{"compound": "Al₃CdP₅Si", "space_group": "P2₁", "method": "r2SCAN meta-GGA", "shear modulus [GPa]": 47, "Young's modulus [GPa]": 119}
{"compound": "Sr2InTaO6", "space_group": "P21/c", "method": "r2SCAN meta-GGA", "volume [Å³/atom]": 13.4, "experiment": "volume = 13.35 Å³/atom (diffraction)"}